DFT results

formula	space group	case	experiment	theory	calculated min. direct gap [eV]
CoI<sub>3</sub> (cobalt iodide)	R-3, No. 148	-	-	vdW-DF-cx	0.580
Ba3P2O2S6	P-3m1	-	-	PBEsol	1.843
Li6YLuAs4	C2/m	-	-	BLYP	0.318
LiZrRuAs (lithium zirconium ruthenium arsenide)	F-43m, No. 216	-	-	HSE06	1.955
Ca<sub>3</sub>MgPSbI<sub>2</sub>	Pm, No. 6	-	-	r²SCAN	1.147
HfTiN<sub>2</sub>S	I4mm, No. 107	(001) plane strained biaxially by +1%	-	LDA	0.506
In<sub>3</sub>AlAs<sub>3</sub>Sb	Pmm2, No. 25	external pressure of 1 GPa	-	N12-SX	0.706
Pb<sub>2</sub>Sn<sub>2</sub>SeTe<sub>3</sub>	R3m, No. 160	(0001) plane strained biaxially by -0.5%	-	HLE16	1.073
GeSn<sub>3</sub>O<sub>8</sub>	Pmmm, No. 47	-	-	GW (G0W0@r²SCAN)	2.807
Ba<sub>2</sub>MgCl<sub>6</sub> (barium magnesium chloride)	P-62m, No. 189	-	-	HSE06	4.839
InAl4As2Sb3	Cm	-2% uniaxial strain along [010]	-	CAM-B3LYP	4.319
SrO2	C2/c	-	-	LDA	3.153
MgCdSSe	Pmm2	-	-	DD-RSH-CAM	3.123
Sr2LaAgF8	I4/mmm	-	-	HSE06	5.585
CsKS (cesium potassium sulfide)	R-3m, No. 166	with the lattice vectors of CsKSe	-	LDA	2.094
ε-InSe	P-6m2	-1.2% biaxial strain in the (0001) plane	unstrained InSe (P-6m2): band gap = 1.31 eV (4 K, near-band-edge photoluminescence peak)	HSE06+D3(BJ)	1.413